- Be₂AlF₇ in P2₁: r2SCAN+rVV10 static dielectric constant κ 4
- RbHgAs in Cmcm: r2SCAN meta-GGA calculated minimum direct band gap 1.21 eV
- Li₂BC in R3m, wavelength: 633, thickness: 10: DFT (PBE) minimum plasma energy over polarizations 2.73 eV, optical transmission window width above the lowest-energy plasmon 0.34 eV, reflectance (633 nm) 66 %, localized surface plasmon resonance quality factor −ε_1/ε_2 at 633 nm 2.80, L* 77, a* 4
- NaAgTe in Pnma: r2SCAN meta-GGA density 5.67 g/cc, ΔE vs. competing phases -29 meV per atom, cohesive energy (E_coh) 2.73 eV per atom
- YTeSe in P4/nmm: r2SCAN meta-GGA optical transmission window width above the lowest-energy plasmon 0.00 eV, width of the hyperbolic energy window 1.61 eV, CIELAB chroma 17, L* 57, a* 17, b* (yellowness/blueness) -2
- WSeS in P-6m2: HSE06 hybrid DFT calculated minimum direct band gap 1.30 eV; vs observed: WSeS (alloy, P63/mmc): optical gap = 1.77 eV (1 layer, micro-photoluminescence peak)
- CsNbMoO₆ in Ima2: r2SCAN meta-GGA (remark: without LO-TO splitting) ω_max(Γ) 921 1/cm
- CsRbBr6 in P21/m: an independent-particle absorption spectrum (r2SCAN, shifted to HSE06's gap) birefringence at a wavelength of 589 nm 0.811, n at 589 nm 2.14, calculated absorption onset offset E_onset − E_g 0.06 eV
- Pr2ScRhO6 in Pmc21: r2SCAN meta-GGA static dielectric constant κ 21
- Na₃HTe in P6₃/mmc: the Wannier-Mott model (on r2SCAN's masses and permittivity) E_b (Wannier-Mott) 0.219 eV, exciton radius in the hydrogenic Wannier-Mott model 7.6 Å
- Ba₂Ca₂TlSb in P4mm: r2SCAN meta-GGA formation energy -0.8 eV per atom
- KNaMg2F6 in Amm2: r2SCAN, of the electrons alone, at long wavelengths RI 1.397, birefringence 0.003
- BaPb3Se4 in Pm-3m: r2SCAN+rVV10 net magnetization 0.0 μ_B/atom
- CaIn₂N₂ in P6₃/mmc: r2SCAN meta-GGA V/N 16 Å^3/atom
- YBiBr₆ in R3, temperature: 300, bands: hse06, carriers: holes, doping: 19: strained cells' stresses (r2SCAN+rVV10) longitudinal modulus C_L as entered in AMSET 21 GPa
- Ca₂ZnMoN₄ in I4̄: r2SCAN meta-GGA calculated band-gap energy 2.6 eV
- ScMg₃Pt₄ in Im3̄m: r2SCAN meta-GGA net magnetization 0.0 μ_B/atom
- SrCaSi in Pnma: a fit to the RPA's screening (on r2SCAN's bands) screening parameter μ 1.14 Å⁻¹
- NaCa₂Cu₃Sb₃ in Pnma: r2SCAN meta-GGA V/N 22 Å^3/atom
- ScZrP in Pnma, wavelength: 633, thickness: 10: PBEsol, for the best-conducting or the mean polarisation (remark: above a zero of ε1 at 0.59 eV that is too damped to count) ħω_p of the lowest plasmon (most conductive polarisation or polarisation average) 17.40 eV
- RbPt4Ge3 in P4/mmm: r2SCAN meta-GGA density 10.68 g/cc, ΔE vs. competing phases 29 meV per atom, cohesive energy (E_coh) 4.84 eV per atom, density of states at the Fermi level 0.36 per eV per atom
- PbBiO₂I (lead bismuth oxyiodide) in I4mm: r2SCAN+rVV10 density 8.65 g/cc, ΔE vs. competing phases 15 meV per atom, cohesive energy (E_coh) 3.81 eV per atom
- Tl₂CaO₄ in Cmc2₁, nonmagnetic calculation: r2SCAN meta-GGA formation energy -1.5 eV per atom
- Cs2BiInBr6 in R-3: HSE06 hybrid DFT calculated minimum direct band gap 1.25 eV
- ICl (iodine chloride) in Cmcm: rev-vdW-DF2 formation energy -0.2 eV per atom; vs observed: ICl (α, P21/c): formation enthalpy = -8.44 kcal/mol (298 K)
- ThS (thorium monosulfide) in P6₃/mmc: r2SCAN meta-GGA room-temperature resistivity 26 μΩ-cm; vs observed: ThS (Fm-3m): resistivity = 20 μΩ cm (polycrystal, 295 K, approximate value)
- CaLaO(BO3) in R3: r2SCAN meta-GGA density 4.36 g/cc, ΔE vs. competing phases 50 meV per atom, cohesive energy (E_coh) 6.64 eV per atom
- Mg₂IrH₂ in I4/mmm: r2SCAN meta-GGA room-temperature resistivity 26 μΩ-cm
- Ca₂RhCuH₆ in Fm3̄m: r2SCAN meta-GGA formation energy -0.5 eV per atom
- InSbO₄ (indium antimonate) in Cmmm: HSE06 hybrid DFT calculated band-gap energy 2.6 eV
- LiPO₃ (lithium metaphosphate) in Ama2: r2SCAN+rVV10 density 2.08 g/cc, ΔE vs. competing phases 33 meV per atom, cohesive energy (E_coh) 5.20 eV per atom; vs observed: LiPO3 (phase not stated): density = 2.461 g/cm³
- KCdScTe₃ in Cmcm: DFT (PBEsol) calculated minimum direct band gap 0.86 eV